Computed values

formula	space group	case	functional	remark	volume [Å³/atom]	experimental value
HfZrC2	P4/mmm	-1.5% uniaxial strain along [100]	DFT-PBE	-	12.7	-
Zr2InC MAX phase	-	+1.5% biaxial strain in the (0001) plane	DFT-PBEsol	-	18.2	-
In2B2N3P	Amm2	-	DFT-PBEsol	-	12.3	-
monoclinic Rb2CaHfSe4	C2/m, monoclinic	+1.2% uniaxial strain along [100]	PET-MAD-S 1.6 (machine-learned potential)	-	29.3	-
cubic Fe3Sb	Pm-3m, cubic	-	DFT-PBEsol	-	13.3	-
monoclinic Ti2WSi2Ge4	C2, monoclinic	+0.8% uniaxial strain along [010]	MACE-MPA-0 (machine-learned potential)	-	15.1	-
hexagonal Cd2BiCl	P-6m2, hexagonal	-	RPBE	-	35.4	-
cubic MnFeCr4S8	F-43m, cubic	-2% uniaxial strain along [110]	DFT-PBEsol	not the ground state	17.1	-
cubic MgCdAl4O8	F-43m, cubic	+1.5% biaxial strain in the (001) plane	DFT-PBE	-	10.5	-
monoclinic Ga3AlP3As	Cm, monoclinic	+0.8% biaxial strain in the (001) plane	PET-OMAD-S+D3(BJ) (machine-learned potential)	-	20.4	-
tetragonal LaBiGa2O6	P4/mmm, tetragonal	-	DFT-PBE	-	12.0	-
IrNiGe2	Pmn21	+2% biaxial strain in the (001) plane	DFT-PBE	-	15.3	-
tetragonal TaVSe5	I4mm, tetragonal	at 1.5 GPa	DFT-PBEsol	-	35.0	-
tetragonal PbSnSeTe	P4/mmm, tetragonal	+2.4% biaxial strain in the (001) plane	WC	-	31.9	-
trigonal Hg4SSe2Te	P3m1, trigonal	-	DFT (LDA)	-	28.8	-
C15 NaPt2	Fd-3m, cubic	at 2.5 GPa	PW91	-	17.9	NaPt2 (Fd-3m) at ambient pressure: volume = 17.45 Å³/atom (diffraction)
tetragonal PtMnSb	I-4m2, tetragonal	-	DFT (LDA)	not the ground state	18.9	PtMnSb (F-43m): volume = 19.96 Å³/atom (diffraction)
orthorhombic WMoN2	Pmm2, orthorhombic	-0.75% uniaxial strain along [100]	DFT-PBE	-	10.3	-
monoclinic In2PAs	Cm, monoclinic	-	PBE+D3(BJ)	-	27.1	-
orthorhombic MgPb	Pmma, orthorhombic	-	DFT-PBEsol	-	25.2	-
rhombohedral BaCaF4	R-3m, rhombohedral	-	DFT-PBEsol	-	16.4	-
O'3-NaNiO2	C2/m, monoclinic	-3.6% biaxial strain in the (001) plane	DFT-PBEsol	-	9.3	unstrained NaNiO2 (C2/m): volume = 9.98 Å³/atom (diffraction)
Cu2AgSn	Fm-3m	-	DFT-PBEsol	-	15.3	-
monoclinic Mg2InVO6	Cc, monoclinic	+1% biaxial strain in the (001) plane	DFT-r2SCAN	-	12.0	-
Ir2CoNi5Si8	Pm	+2% uniaxial strain along [010]	DFT-r2SCAN	-	12.6	-
monoclinic HfO2	C2/m, monoclinic	+0.8% biaxial strain in the (100) plane	DFT-PBE	-	14.8	unstrained HfO2 (P21/c): volume = 11.53 Å³/atom (diffraction)
orthorhombic ZrHfO4	P2_12_12, orthorhombic	-	SevenNet-l3i5 (machine-learned potential)	-	12.7	-
trigonal CaZn2Sb2	P-3m1, trigonal	-	PET-OMAD-S (machine-learned potential)	-	24.7	volume = 25.50 Å³/atom (diffraction)
monoclinic Hf3Zr3N4	C2/m, monoclinic	-	PET-OMAD-S (machine-learned potential)	-	13.9	-
trigonal Pt3SSe5	P3m1, trigonal	-1% biaxial strain in the (0001) plane	PBE+D3(BJ)	-	19.2	-
tetragonal CsLiZnF4	P4/mmm, tetragonal	-	MACE-MPA-0 (machine-learned potential)	-	17.1	-
triclinic KMoS2	P-1, triclinic	-2% uniaxial strain along [100]	DFT-PBE	-	19.8	-